{"formula": "Tl2Ca8O9", "sg": "R-3m", "xc": "r²SCAN", "ρ [g/cm^3]": 5.00, "signed distance to the hull of all other phases (positive above) [meV per atom]": 2, "cohesive energy [eV atom⁻¹]": 5.26}
{"formula": "KFeGe2O6", "sg": "Fdd2", "xc": "r2SCAN+U", "magnetization M [μ_B/atom]": 0.00}
{"formula": "Li2MnBr4", "sg": "Cmmm", "xc": "r2SCAN+U+rVV10", "calculated E_gap [eV]": 3.80}
{"formula": "LiCuO", "sg": "I4/mmm", "xc": "G₀W₀@r2SCAN, before the exciton", "one-shot GW bandgap before subtracting the exciton binding energy [eV]": 1.84}
{"formula": "LaAuSn", "sg": "P6_3mc", "xc": "r²SCAN", "V/N [A^3/atom]": 29.2}
{"formula": "CoGeO3", "sg": "R-3", "lab value": "CoGeO3 (C2/c): ordered moment 4.39 μB (single crystal, for Co, 3 K, single-crystal neutron diffraction)", "xc": "r²SCAN", "maximum on-site magnetic moment [μB]": 2.53, "μ_0M_s [T]": 0.00, "lowest energy among non-FM spin configurations, referenced to FM [meV per magnetic atom]": -9}
{"formula": "Mn2ScO5(OH)", "sg": "Cm", "xc": "r2SCAN+rVV10", "maximum on-site magnetic moment [μB]": 2.39, "μ_0M_s [T]": 0.00, "lowest energy among non-FM spin configurations, referenced to FM [meV per magnetic atom]": -21}
{"formula": "anti-CdCl2-type Cs2O", "sg": "R-3m", "xc": "r2SCAN+rVV10", "magnetization M [μ_B/atom]": 0.00}
{"formula": "V2O3(OH)2", "sg": "C2/m", "xc": "r2SCAN+U+rVV10", "V/N [A^3/atom]": 9.5}
{"formula": "RuBe3", "sg": "Fm-3m", "xc": "r²SCAN", "ρ [g/cm^3]": 5.66, "cohesive energy [eV atom⁻¹]": 4.64, "total density of states (TDOS) at E_F [per eV per atom]": 0.26}
{"formula": "LiYHfO4", "sg": "I-4m2", "xc": "HSE06", "magnetization M [μ_B/atom]": 0.00}
{"formula": "Li3Rh3O8", "sg": "R-3m", "xc": "r²SCAN", "remark": "the magnetic order is undecided", "maximum on-site magnetic moment [μB]": 0.63, "μ_0M_s [T]": 0.00, "unsigned degree of spin polarisation at E_F [%]": 0.0, "lowest energy among non-FM spin configurations, referenced to FM [meV per magnetic atom]": -3}
{"formula": "Tl3Fe2Mo2O13", "sg": "Cm", "xc": "r2SCAN+U", "maximum on-site magnetic moment [μB]": 3.90, "μ_0M_s [T]": 0.00, "lowest energy among non-FM spin configurations, referenced to FM [meV per magnetic atom]": -12}
{"formula": "HgCd2O3", "sg": "C2/m", "xc": "HSE06", "calculated E_gap [eV]": 1.23}
{"formula": "CoAsO4", "sg": "Imma", "case": "no spin", "xc": "r2SCAN+U", "V/N [A^3/atom]": 10.0}
{"formula": "LiAlH4", "sg": "Cc", "xc": "r²SCAN", "incompressibility [GPa]": 5}